Q: What does HSE06 give for AsHNa₄ (I4₁/a)?
A: The calculated smallest direct band-gap energy E_g,dir is 1.79 eV.

Task: estimate the HSE06 result for AgAuK₂Te₂ (P2/m).
Answer: calculated smallest direct band-gap energy E_g,dir 1.46 eV

Q: What does r2SCAN give for GeNaP (R3m)?
A: The calculated smallest direct band-gap energy E_g,dir is 1.81 eV.

Q: What does HSE06 give for CdO₇STc₂ (P3m1)?
A: The calculated smallest direct band-gap energy E_g,dir is 3.31 eV.

Task: estimate the r2SCAN+rVV10 result for ILuS (Pmmn).
Answer: calculated smallest direct band-gap energy E_g,dir 2.83 eV

Q: What does HSE06 give for AsGaGeSi (R3m)?
A: The calculated smallest direct band-gap energy E_g,dir is 1.32 eV.

Q: What does HSE06 give for CaNaO₄Sb (Pmc2₁)?
A: The calculated smallest direct band-gap energy E_g,dir is 3.96 eV.

Task: estimate the HSE06 result for K2TlSbO3 (R3).
Answer: calculated smallest direct band-gap energy E_g,dir 2.52 eV

Q: What does HSE06 give for GaGeTe (R3̄m)?
A: The calculated smallest direct band-gap energy E_g,dir is 0.91 eV.

Task: estimate the HSE06 result for As₂AuMn₂Na (I4mm).
Answer: calculated smallest direct band-gap energy E_g,dir 1.09 eV

Q: What does HSE06 give for CaIrO3-type GeMgO₃?
A: The calculated smallest direct band-gap energy E_g,dir is 4.75 eV.
Measurements on GeMgO3 (Pbca) find an optical gap of 5.68 eV (polycrystal, 295 K, diffuse reflectance).

Task: estimate the HSE06 result for CuNaS₃Ti (Pnma).
Answer: calculated smallest direct band-gap energy E_g,dir 0.95 eV